DFT results

When ScAg5 [P4/mmm] is calculated with vdW-DF2, the electronic DOS in a window of about ±0.2 eV centered on the Fermi energy is 0.506 states/eV per atom. As measured, LiAsF6 (R-3) has a highest zone-centre phonon of 712 cm⁻¹ (powder, infrared absorption). When LiAsF6 [C2/m] is calculated with GGA-PBEsol (remark: without LO-TO splitting), the ω_max(Γ) is 660 cm⁻¹.